Simulation summary

Within r2SCAN meta-GGA, ZnGePAs (space group R3m, no. 160) (4 GPa) (remark: without LO-TO splitting) is found to have a top zone-centre optical mode of 400 cm⁻¹. Within HSE06 hybrid DFT, double perovskite NbLa2LiO6 ([001], [010] shear strain component = +1.5%) (remark: without LO-TO splitting) is found to have a top zone-centre optical mode of 733 cm⁻¹. GaCoFeV (space group F-43m, no. 216) was studied in GGA-PBEsol (remark: without LO-TO splitting), where its top zone-centre optical mode equals 258 cm⁻¹. Within r2SCAN meta-GGA, NbRhNi (space group P63/mmc) (remark: without LO-TO splitting) is found to have a top zone-centre optical mode of 260 cm⁻¹. Within DFT-LDA, CuPd2Hf (space group P4/mmm, no. 123) (remark: without LO-TO splitting) is found to have a top zone-centre optical mode of 208 cm⁻¹. A15 V3Ge (space group Pm-3n, no. 223) (uniaxial strain ε = -1.5% along [001]) was studied in GGA-PBEsol (remark: without LO-TO splitting), where its top zone-centre optical mode equals 296 cm⁻¹. Within MACE-MPA-0 (machine-learned potential), KAgZn3O4 (space group Cm) (+2.4% biaxial strain in the (010) plane, other dimensions held) (remark: without LO-TO splitting) is found to have a top zone-centre optical mode of 493 cm⁻¹. Ga2In2NSb3 (space group P3m1, no. 156) ([11-20], [0001] shear strain component = +2.4%) was studied in r2SCAN meta-GGA (remark: without LO-TO splitting), where its top zone-centre optical mode equals 508 cm⁻¹. Ag2InGaSSe3 (space group P1) was studied in r2SCAN meta-GGA (remark: without LO-TO splitting), where its top zone-centre optical mode equals 326 cm⁻¹. HfPd2Ni (space group I4/mmm) was studied in GGA-PBEsol (remark: doubtful: differences from other cells or methods may come from unequal k-meshes, smearings or other settings; without LO-TO splitting), where its top zone-centre optical mode equals 209 cm⁻¹. Within r2SCAN meta-GGA, Pd2WTi3 (space group Cmmm, no. 65) (1.5 GPa) (remark: without LO-TO splitting) is found to have a top zone-centre optical mode of 265 cm⁻¹. GaZnAu2Mg (space group P3m1, no. 156) was studied in PET-MAD-S 1.6 (machine-learned potential) (remark: without LO-TO splitting), where its top zone-centre optical mode equals 274 cm⁻¹. Within r2SCAN meta-GGA, MgCO3 (space group P321, no. 150) (uniaxial strain ε = -1% along [0001]) (remark: without LO-TO splitting) is found to have a top zone-centre optical mode of 1471 cm⁻¹. When unstrained MgCO3 (R-3c) is measured, the highest zone-centre phonon is 1446 cm⁻¹ (single crystal, Raman). Within Stillinger-Weber (force field), Hg3ZnTe4 (space group I-42m) (remark: without LO-TO splitting) is found to have a top zone-centre optical mode of 250 cm⁻¹. Within r2SCAN+D3(BJ), CaHN (space group I4mm, no. 107) (remark: without LO-TO splitting) is found to have a top zone-centre optical mode of 3398 cm⁻¹. Within PET-MAD-S 1.6 (machine-learned potential), Ge4SSe3 (space group R-3m, no. 166) (remark: without LO-TO splitting) is found to have a top zone-centre optical mode of 237 cm⁻¹. Within r2SCAN meta-GGA, antiperovskite Sr3PbO (space group Pm-3m) (+2% biaxial strain in the (110) plane, other dimensions held) (remark: without LO-TO splitting) is found to have a top zone-centre optical mode of 233 cm⁻¹. AcAgOSe (space group P4/nmm) (+1% biaxial strain in the (110) plane) was studied in GGA-PBEsol (remark: without LO-TO splitting), where its top zone-centre optical mode equals 415 cm⁻¹. ZrP2 (space group P6/mmm, no. 191) was studied in GGA-PBEsol (remark: without LO-TO splitting), where its top zone-centre optical mode equals 285 cm⁻¹. Within DFT-LDA, Al4P3As (space group Amm2) (remark: without LO-TO splitting) is found to have a top zone-centre optical mode of 435 cm⁻¹. PbHf (space group Cmcm, no. 63) was studied in GGA-PBEsol (remark: without LO-TO splitting), where its top zone-centre optical mode equals 151 cm⁻¹. Within r2SCAN+D3(BJ), SiH3I (space group Pmn21, no. 31) (4.5 GPa) (remark: without LO-TO splitting) is found to have a top zone-centre optical mode of 2307 cm⁻¹. VNbHf4C6 (space group C2/m, no. 12) was studied in GGA-PBEsol (remark: without LO-TO splitting), where its top zone-centre optical mode equals 716 cm⁻¹. α-quartz SiO2 (space group P3221) (at 1.5 GPa) was studied in PET-OMAD-S (machine-learned potential) (remark: without LO-TO splitting), where its top zone-centre optical mode equals 1118 cm⁻¹. In experiments on SiO2 (P3221) at ambient pressure, the highest zone-centre phonon is 1157 cm⁻¹ (1.5 K, infrared reflectivity fit).